Calculated properties

| crystal | symmetry | case | measured | functional | remark | result |
|---|---|---|---|---|---|---|
| LiCu | P4/mmm, No. 123 | - | - | DFT (PBE) | doubtful: the cell and its end members may not have kept one structure | ΔE$_{mix}$ vs. Fm$\bar{3}$m Li and Fm$\bar{3}$m Cu -20.73 meV atom⁻¹ |
| CuAl$_3$(010) surface | R$\bar{3}$m, No. 166 | 4.2-Å-thick slab | - | DFT (PBE) | doubtful: it includes the strain energy of another functional's geometry | γ$_{surf}$ 1.04 J m-2 |
| Cu2NiSn | Ama2 | (100) surface, 8.6 Å film | - | DFT (PBE) | - | γ$_{surf}$ 0.98 J m-2 |
| ordered InAs$_{0.5}$Sb$_{0.5}$ | P3m1, No. 156 | - | - | DFT (PBE) | - | E$_{form}$ -0.16 eV/atom |
| CrSiTe3 | R-3 | sheet, 2 layers | - | r²SCAN+rVV10 | - | max. atomic spin moment m$_s$ 3.319 μB |
| NaH2As3O9 | P-1 | neutral H vacancy (site 2 of 2), 30-atom cell | - | DFT (PBEsol) | - | net spin magnetic moment per cell 0.999 μB; max. atomic spin moment m$_s$ 0.407 μB |
| α-TiCl$_3$ | - | - | - | r²SCAN+D3(BJ) | - | mean density of states in a window of roughly ±0.4 eV centred on E$_F$ 0.600 states/eV per atom; spin polarisation near the Fermi level 99.83 %; max. atomic spin moment m$_s$ 0.786 μB |
| ordered In$_{0.5}$Ga$_{0.5}$AlO$_3$ | R3, No. 146 | neutral Ga monovacancy (V$_\text{Ga}$), supercell of 40 atoms | - | DFT (PBE) | - | net spin magnetic moment per cell 3 μB; max. atomic spin moment m$_s$ 0.358 μB |
| W3ReS6Se2 | Cm | sheet, 1 layer | - | WC | - | mean density of states in a window of roughly ±0.2 eV centred on E$_F$ 0.383 states/eV per atom |
| zinc-blende InAs | F-43m | - | volume = 27.79 Å³/atom (diffraction) | SevenNet-l3i5 (machine-learned potential) | - | volume 29.7 A^3/atom |
| rock-salt TlBr | Fm-3m | (001) surface, 13.5 Å film | - | SevenNet-l3i5 (machine-learned potential) | - | γ$_{surf}$ 0.06 J m-2 |
| Bi$_2$O$_2$S(100) surface | I4/mmm, No. 139 | 7.6-Å-thick slab | - | DFT-LDA | - | electron affinity χ 3.81 eV |